DFT results

At the GGA-PBEsol level, MnSnTa2O8 [C2/m] (spins alternating (010) planes) shows a largest on-site spin moment of 4.404 μ_B and an energy difference ΔE with respect to the ferromagnetically initialised state of -9.49 meV per Mn atom. At the rev-vdW-DF2 level, ZrMoTe4 [P-6m2] (+4.5% biaxial strain in the (0001) plane, other dimensions held) (remark: doubtful) shows a density of states within about 0.2 eV of the Fermi energy of 0.300 states/eV per atom. According to rev-vdW-DF2, GeSb2S4 [R3m] (-1.6% biaxial strain in the (0001) plane) has a mean atomic volume of 22.9 Å³/atom. According to PET-OMAD-S (machine-learned potential), Li2Ba2Cd3Sn3 [Cm] (-2.25% biaxial strain in the (100) plane) has an E_strained − E_unstrained of 3.884 meV atom⁻¹ and a mean in-plane stress (negative in compression) of -1.141 GPa. According to GGA-PBEsol, ZrNb5N6 [C2/m] has a formation energy of -1.34 eV/atom. According to r²SCAN, Hf3Nb2Cr3N8 [Pm] has a density of states within about 0.4 eV of the Fermi energy of 0.236 states/eV per atom, a spin polarization near the Fermi level of -25.87 % and a largest on-site spin moment of 2.229 μ_B. According to GGA-PBE, α-CsSnI3 (-1.6% biaxial strain in the (111) plane) (remark: doubtful) has an E_strained − E_unstrained of 1.549 meV atom⁻¹. According to MACE-MPA-0 (machine-learned potential), ordered Zr0.4Ti0.6N [R-3m] has a mean atomic volume of 10.6 Å³/atom. At the LDA level, Pb2Si3C2Ge3 [R3m] shows a density of states within about 0.2 eV of the Fermi energy of 0.194 states/eV per atom. At the TPSS level, HfNbCN [R3m] shows a density of states within about 0.2 eV of the Fermi energy of 0.333 states/eV per atom and an average Fermi velocity of 6.729 10⁵ m/s. According to GW (G₀W₀@PBE), LaLuO3 [P3m1] (remark: doubtful) has a calculated bandgap energy of 5.34 eV. In experiments on LaLuO3 (Pnma), the optical gap is 5.6 eV (at an unstated temperature, on a single crystal). According to rSCAN, Ir2PdNiGe4 [Pm] (remark: doubtful: it includes the strain energy of another functional's geometry) has a formation energy of -0.35 eV/atom. According to GGA-PBEsol, ZrWN2 [P-3m1] has an elastic stiffness constant C33 of 728.1 GPa, an elastic stiffness constant C44 of 239.8 GPa, a Poisson's ratio (Voigt–Reuss–Hill average) of 0.256, a polycrystalline longitudinal sound velocity of 6.979 km/s, a S-wave velocity of the polycrystalline material of 3.997 km/s and a Debye temperature derived from elastic moduli of 597.1 K. At the PET-MAD-S 1.6 (machine-learned potential) level, rock-salt ZrN [Fm-3m] shows a Hill shear modulus of 132.1 GPa, a VRH Young's modulus of 327.5 GPa, an elastic stiffness constant C11 of 478.7 GPa, an elastic stiffness constant C12 of 75.14 GPa, an elastic stiffness constant C44 of 98.84 GPa and a Poisson's ratio (Voigt–Reuss–Hill average) of 0.240. In experiments on it, the shear modulus is 153 GPa (rock salt, average shear modulus), the Young's modulus is 510 GPa (fcc), the C11 is 471 GPa (295 K, neutron scattering), the C12 is 88 GPa (295 K, neutron scattering), the C44 is 138 GPa (rock salt) and the Poisson's ratio is 0.25. At the GGA-PBEsol level, BaSrTi2O6 [Fm-3m] shows a calculated Eg^dir of 1.808 eV. Experimentally, BaSrTi2O6 (alloy, Pm-3m) has a smallest direct gap of 3.96 eV (film, optical transmittance). According to HSE06@PBE, inverse spinel Cd2SnO4 [Imma] has a calculated bandgap energy of 1.68 eV. At the LDA level, ordered W0.375Mo0.625 [Cmm2] (remark: doubtful: it includes the strain energy of another functional's geometry) shows a formation energy of 0.03 eV/atom. According to GGA-PBEsol, antifluorite Be2C (-2.25% uniaxial strain along [111], other dimensions held) has a hole eff. mass (directional harmonic avg.) of 0.295 m_e, an E_strained − E_unstrained of 5.517 meV atom⁻¹ and a uniaxial stress (tension positive) of -12.02 GPa. At the SevenNet-0 (machine-learned potential) level, Hg2Cd2S3Se [P3m1] (-1.5% biaxial strain in the (11-20) plane) shows an E_strained − E_unstrained of 2.254 meV atom⁻¹ and a mean in-plane stress (negative in compression) of -0.859 GPa. According to EAM (force field), fcc Ti has a mean atomic volume of 17.8 Å³/atom. In the lab, Ti (P63/mmc) shows a volume of 17.66 Å³/atom (diffraction). According to MACE-MPA-0 (machine-learned potential), Sr3Ru2SnO9 [Cmmm] (+1.5% biaxial strain in the (001) plane, other dimensions held) has an E_strained − E_unstrained of 6.120 meV atom⁻¹ and a mean in-plane stress (negative in compression) of 4.792 GPa. At the GGA-PBEsol level, Hf2NbTiSi4 [Pm] shows a mean atomic volume of 15.8 Å³/atom. According to SevenNet-l3i5 (machine-learned potential), CdZn3SSe3 [R3m] (-2% uniaxial strain along [1-100]) has a mean atomic volume of 24.1 Å³/atom. At the GGA-PBEsol level, ZrGeO4 [I-4m2] shows a mean atomic volume of 12.5 Å³/atom. In experiments on ZrGeO4 (I41/a), the volume is 10.41 Å³/atom (diffraction).